Calculated properties

SnMoS4, sheet, +3.2% biaxial strain in its plane by r2SCAN meta-GGA -> E_vac − E_VBM 6.29 eV
PtNiGe2 (space group Pm), (100) in-plane biaxial strain of +2.4%, no out-of-plane cell relaxation by r2SCAN meta-GGA -> mean nearest-neighbor separation 2.429 angstrom, shortest Ge–neighbor distance in the first coordination shell 2.387 angstrom, longest Ge–neighbour distance in the first coordination sphere 3.036 angstrom
CTe2 (space group P42/mnm), at 1 GPa by HSE06+D3 -> calculated E_g (direct) 1.969 eV
MoPt2Se6 (space group C2/m) by DFT-LDA -> near-Fermi-level density of states (DOS, window half-width ≈ 0.2 eV) 0.556 states/eV per atom, electron spin polarization in an energy window around E_F 11.17 %, highest spin magnetic moment among all atomic sites 0.986 μ_B
MgAu2Ga (space group Fm-3m), +0.8% equibiaxial strain in (001) by mBEEF -> atomic volume 16.4 A^3/atom; vs observed: unstrained MgAu2Ga (P63/mmc): volume 17.91 Å³/atom (297 K, diffraction)
C6H5NO3 (space group P21/m), at p = 1 GPa by DFT-LDA -> m_h* (harmonic average over directions) 2.428 m_e
Hg2Mg2S3Te (space group Cm) by SevenNet-l3i5 (machine-learned potential) -> atomic volume 27.5 A^3/atom
MgIn2SnAs4 (space group Aem2) by r2SCAN meta-GGA -> conduction-band effective mass 0.04 m_e
GaAlBi2 (space group Pmm2) by PET-OMAD-S (machine-learned potential) -> ΔH_f 0.09 eV atom⁻¹
Ru5Rh3 (space group Im-3m) by MS-B86bl (remark: doubtful: it includes the strain energy of another functional's geometry) -> ΔH_f 0.57 eV atom⁻¹
In4S2Se3Te (space group Pm), at p = 1.5 GPa by r²SCAN+D3(BJ) -> length of lattice vector a 6.906 angstrom, lattice parameter b 3.910 angstrom, lattice parameter c 9.403 angstrom, density 5.807 g/cm^3, mean nearest-neighbor separation 2.577 angstrom, shortest Se–neighbor distance in the first coordination shell 2.553 angstrom
PbMn2Cl6 (space group P-31m), -1% uniaxial strain along [0001] by HSE06 hybrid DFT -> net magnetic moment μ 1.11 Bohr magnetons per atom
Xe (xenon) (space group P63/mmc), at p = 1.5 GPa by HSE06+D3 -> conduction-band effective mass 0.35 m_e
Ru2CoSi (space group F-43m) by DFT (PBEsol) -> lowest ω_opt(Γ) (< 0 if imaginary) 174.5 cm⁻¹
AgCu2GaS4 (space group Pmn21), -3% axial strain in the [001] direction by BLYP -> near-Fermi-level density of states (DOS, window half-width ≈ 0.4 eV) 0.678 states/eV per atom
Mg3Y3Au2Cu (space group P-62m), +2.4% equibiaxial strain in (11-20) by PET-OMat-S (machine-learned potential) -> atomic volume 22.9 A^3/atom
Eu4Sb2O (space group I4/mmm), +1.6% equibiaxial strain in (001) by DFT (PBEsol) -> atomic volume 27.4 A^3/atom
orthorhombic CsPbBr3 (space group Pnma) by DFT-LDA -> atomic volume 34.2 A^3/atom; vs observed: volume 39.66 Å³/atom (293 K, diffraction)
Pd4Ag5 (space group Immm), +3% biaxial strain in the (100) plane, other dimensions held by DFT (PBEsol) -> near-Fermi-level density of states (DOS, window half-width ≈ 0.2 eV) 0.504 states/eV per atom, strain energy per atom 27.44 meV atom⁻¹, direction-averaged in-plane stress σ_ip (positive for tension) 8.539 GPa
Ti2ZrSe4Te2 (space group P-3m1) by r²SCAN+D3(BJ) -> density 5.585 g/cm^3, mean nearest-neighbor separation 2.640 angstrom, length of lattice vector a 3.703 angstrom, lattice parameter c 18.98 angstrom, mean distance d_avg of the 6 nearest atoms from the Ti site 2.666 angstrom
InBi3STe5 (space group Cm) by r²SCAN+rVV10 -> atomic volume 33.9 A^3/atom
Pd3ZnO6 (space group Cmmm), uniaxial [010] strain of -1.5%, laterally clamped by PBEsol+DMFT -> largest screened d-shell local moment in the paramagnetic phase 0.000 μ_B, largest instantaneous d-shell magnetic moment 0.879 μ_B
C7H6N4Te (space group P-1) by MS-PBEl -> m_h* (harmonic average over directions) 3.116 m_e
PuAl (space group P4/mmm) by WC -> calculated band gap E_g 0.00 eV
KBe2F5 (space group C2), +0.5% uniaxial strain along [001] by HSE06 hybrid DFT -> length of lattice vector a 8.059 angstrom, lattice parameter b 4.504 angstrom, lattice parameter c 6.104 angstrom, density 2.285 g/cm^3, mean nearest-neighbor separation 1.675 angstrom, shortest F–neighbor distance in the first coordination shell 1.491 angstrom
Sr3ZnS4 (space group P4/mmm) by DFT-LDA -> m_h* (harmonic average over directions) 0.705 m_e
Fe2Pt3Pd2 (space group C2/m) by MACE-MPA-0 (machine-learned potential) (remark: without LO-TO splitting) -> top zone-centre optical mode 205 cm⁻¹
Ru2AgNiAl4 (space group P4mm) by r2SCAN meta-GGA -> near-Fermi-level density of states (DOS, window half-width ≈ 0.2 eV) 0.439 states/eV per atom
BaAu2SiS3Se (space group P1) by SG4 -> m_h* (harmonic average over directions) 0.373 m_e
K2CAs2 (space group I4/mmm) by WC -> ΔH_f 0.18 eV atom⁻¹
Mo4CrSi3 (space group I4/mcm), +0.5% equibiaxial strain in (100) by DFT (PBEsol) -> atomic volume 13.6 A^3/atom
CoNi2O4 (space group Fd-3m), constrained to the CoFe2O4 lattice by r2SCAN meta-GGA -> net magnetic moment μ 0.71 Bohr magnetons per atom